Computed values

compound, symmetry, method, volume [Å³/atom], expt.
NbTiCCl2, P3m1, r2SCAN meta-GGA, 16.7, -
Nb3Ca4NaS12, P21/c, r2SCAN meta-GGA, 27.5, -
D023 Cu3Zn, I4/mmm, r2SCAN meta-GGA, 11.9, -
BiBr3, C2/m, r2SCAN+rVV10, 35.3, volume 36.37 Å³/atom (diffraction)
HgPb2O2Cl2, C2/m, r2SCAN+rVV10, 21.5, -
SnKCsClF3, C2/m, r2SCAN+rVV10, 26.5, -
SnTh2O2, I4/mmm, r2SCAN meta-GGA, 20.8, -
Ac2La4B2N7, C2/m, r2SCAN+rVV10, 16.2, -
ScReGe2, Pbam, r2SCAN meta-GGA, 16.6, -
GaAlCl4, Pnna, r2SCAN+rVV10, 26.2, -
VZrGe, P4/nmm, r2SCAN meta-GGA, 17.0, -
AgK2P, Cmcm, r2SCAN+rVV10, 27.4, volume 28.14 Å³/atom (diffraction)